We ran r2SCAN on RbAu3S2 in C2/m and found that its mean electron mass is 0.36 m_e.
When zinc monoxide in P42/mnm (uniaxially strained by -1% along [001]) is calculated with RPBE, the computed band gap is 1.1 eV. Experiment gives unstrained ZnO (phase not stated) a band gap of 3.37 eV (intrinsic ZnO).
When Ti2RhCu in P4/mmm is calculated with MACE-MPA-0 (machine-learned potential) (remark: without LO-TO splitting), the top optical phonon is 253 cm-1.
We ran PBEsol on InGaO3 in Cm (uniaxially strained by -1% along [010]) and found that its computed band gap is 1.2 eV. When unstrained InGaO3 (β-Ga2O3 type, C2/m) is measured, the band gap is 3.3 eV (approximate).
When IF3 in Cmc21 is calculated with LDA (remark: doubtful), the mean electron mass is 2.03 m_e.
When VAsF in P3m1 is calculated with PW91, the density of states within about 0.2 eV of the Fermi level is 0.612 states/eV per atom.
When In4P2AsSb in P-4m2 (-0.75% (001) biaxial strain) is calculated with PBEsol, the lattice constant a is 4.276 Å, the lattice constant c is 12.29 Å, the density is 5.307 g/cm³, the mean distance to the nearest neighbour is 2.604 Å, the shortest distance from As to its first shell of neighbours is 2.629 Å and the longest distance from As to its first shell of neighbours is 2.629 Å.
We ran PBEsol on GeSnO4 in P-4m2 and found that its lowest optical phonon at the zone centre (negative if imaginary) is 69.03 cm⁻¹.
We ran LDA on CuAu-ordered Ga2PAs and found that its elastic Debye temperature is 383.1 K.
We ran GW (G0W0@PBE) on w-BN in P63mc (+1% uniaxial strain along [11-20]) and found that its computed smallest direct gap is 10.11 eV. In experiments on BN (hexagonal (layered), P63/mmc), the smallest direct gap is 6.42 eV (film, 300 K, photocurrent excitation spectroscopy).
When W3MoO12 in Pmm2 is calculated with PET-OMAD-S (machine-learned potential), the lowest optical phonon at the zone centre (negative if imaginary) is -134.2 cm⁻¹.
We ran PBE+D3(BJ) on V2SbAsS6 in Cm and found that its density of states within about 0.2 eV of the Fermi level is 0.530 states/eV per atom, its spin polarisation near the Fermi level is 99.55 % and its largest spin moment on one atom is 1.815 μB.